Simulation summary

GeSi2As3 [Cm, No. 8]
functional: QSGW with the vertex
band gap by QSGW with the vertex: 0.94 eV
least direct gap by QSGW with the vertex: 1.36 eV

Li2I3 [C2/m]
functional: QSGW with the vertex
band gap by QSGW with the vertex: 3.73 eV
least direct gap by QSGW with the vertex: 4.11 eV

argutite (GeO2)
functional: QSGW with the vertex
band gap by QSGW with the vertex: 5.10 eV
least direct gap by QSGW with the vertex: 5.10 eV
experimental value: band gap 4.68 eV (rutile), band gap 4.6 eV (rutile, single crystal, spectroscopic ellipsometry)

zinc-blende CdTe [F-43m]
functional: QSGW with the vertex
band gap by QSGW with the vertex: 1.83 eV
least direct gap by QSGW with the vertex: 1.83 eV
experimental value: band gap 1.4 eV (p-type electrode), band gap 1.44 eV

rock salt MgTe
functional: QSGW with the vertex
band gap by QSGW with the vertex: 1.64 eV
least direct gap by QSGW with the vertex: 3.51 eV
experimental value: MgTe (F-43m): band gap 3.5 eV (quoted in the Experimental column of Table 1); MgTe (phase not stated): band gap 3.5 eV (approximate value)

sulvanite-type Cu3TaTe4
functional: QSGW with the vertex
band gap by QSGW with the vertex: 1.89 eV
least direct gap by QSGW with the vertex: 2.40 eV

TeSeO4 [Pbam, No. 55]
functional: QSGW with the vertex
band gap by QSGW with the vertex: 5.87 eV
least direct gap by QSGW with the vertex: 5.87 eV

B3 BeTe
functional: QSGW with the vertex
band gap by QSGW with the vertex: 3.31 eV
least direct gap by QSGW with the vertex: 5.12 eV
experimental value: band gap 2.8 eV, smallest direct gap 4.2 eV

ZnBeS2 [I-42d]
functional: QSGW with the vertex
band gap by QSGW with the vertex: 5.00 eV
least direct gap by QSGW with the vertex: 5.00 eV

Cd4SeS3 [I-42m, No. 121]
functional: QSGW with the vertex
band gap by QSGW with the vertex: 2.36 eV
least direct gap by QSGW with the vertex: 2.36 eV

Hg(IO3)2 [P21]
functional: QSGW with the vertex
band gap by QSGW with the vertex: 5.22 eV
least direct gap by QSGW with the vertex: 5.30 eV

Tl2HgSnTe4 (thallium mercury tin telluride) [I-42m, No. 121]
functional: QSGW with the vertex
band gap by QSGW with the vertex: 0.63 eV
least direct gap by QSGW with the vertex: 1.08 eV

wurtzite AlP [P63mc, No. 186]
functional: QSGW with the vertex
band gap by QSGW with the vertex: 3.04 eV
least direct gap by QSGW with the vertex: 3.56 eV
experimental value: AlP (phase not stated): band gap 2.45 eV (approximate); AlP (zincblende, F-43m): smallest direct gap 3.62 eV (298 K)

In2Te3Se2 [C2/m, No. 12]
functional: QSGW with the vertex
band gap by QSGW with the vertex: 1.74 eV
least direct gap by QSGW with the vertex: 1.96 eV

WS2 (tungsten sulfide) [P63/mmc, No. 194]
functional: QSGW with the vertex
band gap by QSGW with the vertex: 1.35 eV
least direct gap by QSGW with the vertex: 2.38 eV
experimental value: band gap 1.35 eV (2H, single crystal, 300 K, indirect, optical absorption), smallest direct gap 1.98 eV (300 K, A exciton transition energy, exciton binding not added)

InGeSe [P-3m1]
functional: QSGW with the vertex
band gap by QSGW with the vertex: 1.27 eV
least direct gap by QSGW with the vertex: 1.27 eV